crystal  space group  method  volume [Å³ per atom]  observed
AlBP$_{2}$  P$\bar{4}$m2, tetragonal  WC  15.7  -
B3 AlAs  -  PET-OMat-S (machine-learned potential)  23.6  volume = 22.67 Å³/atom (diffraction)